Calculations on CMn2 (C2/m) (↑↓↑↓ spin order) with WC (remark: doubtful: it includes the strain energy of another functional's geometry) yield an E − E(FM start) of 36.50 meV per Mn atom.
Calculations on cubic YbPt (Pm$\bar{3}$m, No. 221) (biaxially strained by +2.4% in the (111) plane) with r²SCAN yield an energy difference ΔE with respect to the unstrained lattice of 11.25 meV per atom and an avg. in-plane stress (+ = tension) of 3.508 GPa.
With MACE-MPA-0 (machine-learned potential), we obtain for rhombohedral SrPd$_4$O$_8$ (R$\bar{3}$m, No. 166) a mean atomic volume of 16 Å^3/atom.
With PET-OMat-S (machine-learned potential), we obtain for TaTi3Al8 (Cm) a mean atomic volume of 16 Å^3/atom.
With r2SCAN+D3(BJ)-ATM, we obtain for C2ZnN2Se2 (P21/c) a mean atomic volume of 19 Å^3/atom.
With r2SCAN+D3(BJ), we obtain for rhombohedral SnSHCl (R3m, No. 160) a D$_{calc}$ of 4.384 g cm⁻³, an average nearest-neighbor distance of 2.344 Å, a lattice parameter along the a axis of 3.543 Å, a c of 19.57 Å and a mean distance d$_{avg}$ of the 3 nearest atoms from the Sn site of 2.076 Å.
With HSE, we obtain for Mg3Hg2SeTe4 (R3m) (on the lattice of Cd3Hg2SeTe4) a computed energy band gap of 1.1 eV.
Calculations on Fe2CrCSn (P4/mmm) with r²SCAN yield a net magnetic moment μ of 1.3 μB/atom.
With MACE-MPA-0 (machine-learned potential), we obtain for cubic TiFe$_4$Ir (F$\bar{4}$3m, No. 216) (uniaxial [001] strain of +2.4%) a mean atomic volume of 13 Å^3/atom.
With HSE, we obtain for trigonal GaAl$_2$Bi$_3$ (P3m1, No. 156) (fixed GaAl$_2$Sb$_3$ cell) a computed smallest direct gap of 0.232 eV.
With PBE0, we obtain for monoclinic AlGa$_3$Te$_3$Se (Cm, No. 8) (biaxially strained by +1% in the (001) plane) a computed energy band gap of 1.9 eV.
With r²SCAN, we obtain for Cu2ZnGeS4 (Ama2) a longest center-to-vertex distance in the S coordination polyhedron of 2.479 Å.
Calculations on SrScIr2Ga2 (P-3m1) with HSEsol yield a computed energy band gap of 0.0 eV.
Calculations on monoclinic KRbCd$_2$Ir$_2$Cl$_{12}$ (C2, No. 5) (uniaxial ε_[100] = +2%, ε$_⊥$ = 0) with GGA-PBEsol yield an energy difference ΔE with respect to the unstrained lattice of 0.365 meV per atom and a σ$_{uniaxial}$ (tensile > 0) of 0.388 GPa.
Calculations on monoclinic Ge$_5$Se$_5$S (Cm, No. 8) with GGA-PBEsol yield an average DOS within approximately ±0.4 eV of the Fermi level of 0.398 states/eV per atom.
With DFT-LDA, we obtain for hexagonal FeSn (P6/mmm, No. 191) an enthalpy of formation of -0.1 eV per atom.
With GGA-PBEsol, we obtain for monoclinic Cs$_2$Se$_5$ (C2/m, No. 12) a mean atomic volume of 33 Å^3/atom.
Calculations on PtSe2 (Pnnm) with r²SCAN yield a D$_{calc}$ of 9.300 g cm⁻³, an average nearest-neighbor distance of 2.528 Å, a lattice parameter along the a axis of 5.522 Å, a lattice constant b of 5.912 Å, a c of 3.861 Å and a mean distance d$_{avg}$ of the 6 nearest atoms from the Pt site of 2.541 Å. As measured, PtSe2 (P-3m1) has a density of 9.53 g/cm³.
With r²SCAN, we obtain for Ca2Li4Zn3Ga (P-4m2) (on the lattice of Ca2Au4Zn3Ga) an average nearest-neighbor distance of 2.703 Å and a mean distance between the Li site and its first-shell neighbors of 2.601 Å.
With r²SCAN, we obtain for orthorhombic Ni$_2$Si (Pnma, No. 62) (uniaxial [010] strain of +1%) a mean atomic volume of 11 Å^3/atom. In experiments on unstrained Ni2Si (Pnma), the volume is 10.92 Å³/atom (diffraction).
With MS2, we obtain for trigonal KFeAlH$_6$ (P312, No. 149) an electron band mass of 1.55 m0.
Calculations on trigonal Hf$_3$Pt$_2$NiGe$_3$ (P3m1, No. 156) with HSEsol+SOC yield an electron band mass of 0.85 m0.
Calculations on Sb3Al5PAs7 (Pm) with SCAN+rVV10 (remark: doubtful: it includes the strain energy of another functional's geometry) yield an enthalpy of formation of -0.2 eV per atom.
Calculations on trigonal Nb$_2$Ti$_3$V$_4$ (P$\bar{3}$m1, No. 164) (biaxially strained by +1% in the (0001) plane) with GGA-PBEsol yield an average DOS within approximately ±0.2 eV of the Fermi level of 1.215 states/eV per atom, an energy difference ΔE with respect to the unstrained lattice of 1.691 meV per atom and an avg. in-plane stress (+ = tension) of 1.758 GPa.
Calculations on orthorhombic ScNiAl$_2$ (Cmcm, No. 63) (uniaxial [100] strain of +3.6%) with GGA-PBEsol yield a computed energy band gap of 0.0 eV.
With GGA-PBEsol, we obtain for Ta5Mn4Ir (P4/mmm) (+1.2% uniaxial strain along [110]) a mean atomic volume of 14 Å^3/atom.
Calculations on rhombohedral ScAl$_3$BN$_5$ (R3m, No. 160) with mBJ yield an electron band mass of 3.04 m0.
With GGA-PBEsol, we obtain for orthorhombic BaPd (Pnma, No. 62) a D$_{calc}$ of 6.879 g cm⁻³, an average nearest-neighbor distance of 3.036 Å, a lattice constant b of 4.592 Å, a c of 6.170 Å and a mean distance d$_{avg}$ of the 9 nearest atoms from the Pd site of 3.190 Å.
With SevenNet-0 (machine-learned potential), we obtain for InB3P3As (Cm) (at 2 GPa) a mean atomic volume of 15 Å^3/atom.
Calculations on MnNiZn6 (Fm-3m) with MACE-MPA-0 (machine-learned potential) (remark: not the ground state) yield a B$_0$ of 100 GPa.
Calculations on orthorhombic Au$_2$CdGeS$_4$ (Pmn2$_1$, No. 31) with PET-MAD-S 1.6 (machine-learned potential) yield a Voigt–Reuss–Hill shear modulus of 12.01 GPa, a Young's modulus E in the Hill approximation of 31.22 GPa, a ν$_{VRH}$ of 0.300, an aggregate compressional wave velocity V$_P$ of 2.567 km/s, a v$_t$ (polycrystal) of 1.373 km/s and a Debye temperature Θ$_D$ from the average sound velocity of 160.4 K.
With GGA-PBEsol, we obtain for W2Mo3Ni (Pmmm) a computed energy band gap of 0.0 eV.